YRh2As2 [P4/nmm] by PET-MAD-S 1.6 (machine-learned potential) -> volume 17.6 Å³ per atom
Mo5Ir4Rh [P4/mmm] by PET-OMAD-S (machine-learned potential) -> volume 14.5 Å³ per atom
ordered Sn0.5Ge0.5O2 [Cmmm] by SevenNet-0+D3(BJ) (machine-learned potential) -> volume 11.0 Å³ per atom
Li5Sc3 [Cmmm] by DFT-r2SCAN -> volume 21.5 Å³ per atom
1T-NbSe2 by rVV10 -> volume 22.7 Å³ per atom; vs expt.: NbSe2 (P-6m2): volume = 22.24 Å³/atom (diffraction)
HfPt6Ga [P4/mmm] by DFT-PBEsol -> volume 15.3 Å³ per atom
Hf2Fe2IrRhAl2 [P-4m2] by DFT-PBEsol -> volume 14.2 Å³ per atom
MgTe [P4_2/mnm] by PET-OMat-S+D3(BJ) (machine-learned potential) -> volume 34.4 Å³ per atom; vs expt.: MgTe (P63mc): volume = 32.42 Å³/atom (diffraction)
AgLaCdF6 [P-6] by DFT-PBEsol -> volume 13.4 Å³ per atom
K2SCl6 [Fm-3m] by DFT-r2SCAN -> volume 25.5 Å³ per atom
Zr6RuIn2 [P-62m] by PET-MAD-S 1.6 (machine-learned potential) -> volume 22.0 Å³ per atom
NaRuO3 [C2/m] by MACE-MPA-0 (machine-learned potential) (remark: doubtful: it relaxed to a cell whose proportions differ from the given one's by over 8%) -> volume 13.5 Å³ per atom
CsLi3Ta2Nb2S12 [C2/m] by DFT-PBEsol -> volume 19.4 Å³ per atom
V14PdIr [Pm-3m] by mBEEF -> volume 13.2 Å³ per atom
NdCuAl3 [I4mm] by DFT-PBEsol -> volume 18.5 Å³ per atom
Mg2SiO4 [Fddd] by DFT-PBEsol -> volume 10.5 Å³ per atom; vs expt.: Mg2SiO4 (Pnma): volume = 10.34 Å³/atom (diffraction)